- CdCl2-type NiCl2 (R-3m), sheet, 2 layers: rev-vdW-DF2 IP 6.6 eV
- 2H-tungsten ditelluride, sheet, thickness of 2 layers: rVV10 IP 4.8 eV
- BaCdPF (1 0 0) surface (#129), 13.1 Å thick layer: r²SCAN IP 3.7 eV
- Ba5P4 (0 0 1) surface (#62), 8.4 Å thick layer: HSE06 IP 2.4 eV
- boron arsenide (#194), sheet, thickness of 2 layers: LDA IP 5.2 eV
- InGaAlAs3 (11-20) surface (#156), 4.2 Å thick layer: rVV10 IP 5.4 eV
- rubidium trisulfide (1 0 0) surface (#36), 11.0 Å thick layer: GGA-PBEsol IP 4.5 eV
- B1 zinc oxide (0 0 1) surface, 14.9 Å thick layer: GGA-PBEsol IP 5.2 eV; vs experimental value: ZnO (P63mc): ionisation energy = 7.82 eV (photoemission threshold)
- Cs2Se3 (1 0 0) surface (#36), 12.2 Å thick layer: PBE0@PBE IP 5.4 eV
- InAl2P3 (1 0 0) surface (#36), 6.0 Å thick layer: rev-vdW-DF2 IP 5.9 eV
- CdZnO2 (Pmn21), (100) surface, 8.5 Å film: HSE06@PBE IP 7.1 eV
- ordered Sn0.5Ge0.5O2 (1 0 0) surface (#31), 4.6 Å thick layer: PBEsol+D3(BJ) IP 6.7 eV
- ordered In0.8Ga0.2As (11-20) surface (#160), 4.2 Å thick layer: WC IP 5.1 eV
- rock-salt GaN (Fm-3m), (001) surface, 8.5 Å film: HSE06 IP 5.3 eV; vs experimental value: GaN (P63mc): ionisation energy = 7.5 eV (p-type; sum of electron affinity and band gap)
- Hf3S5Se, sheet: GGA-PBE IP 6.2 eV
- gallium selenide, sheet: GGA-PBE IP 5.8 eV
- wurtzite boron nitride (10-10) surface, 13.3 Å thick layer: GGA-PBEsol IP 6.5 eV
- ordered W0.5Mo0.5SeTe (#8), sheet, 1 ML: vdW-DF-C09 IP 5.0 eV
- OsSbSe (1 0 0) surface (#14), 11.7 Å thick layer: GGA-PBE IP 4.7 eV
- GeBiSbTe4 (#160), sheet, 1 ML: rev-vdW-DF2 IP 5.3 eV
- TiVO4 (0 1 0) surface (#31), 3.7 Å thick layer: HSE06+D3(BJ)-ATM (remark: doubtful: the step to a band edge, which was taken from another method's bands, may not hold here) IP 6.7 eV
- t-barium tetrafluorostannate, sheet, thickness of 2 layers: RPBE+D3 IP 5.5 eV
- YGaSe3 (#156), sheet, 1 ML: r²SCAN (remark: doubtful) IP 7.0 eV
- orthorhombic germanium monosulfide (#62), sheet, thickness of 3 layers: HSE03 IP 5.2 eV; vs experimental value: GeS (orthorhombic (GeS-type, Pnma)): ionisation energy = 5.7 eV (photoemission)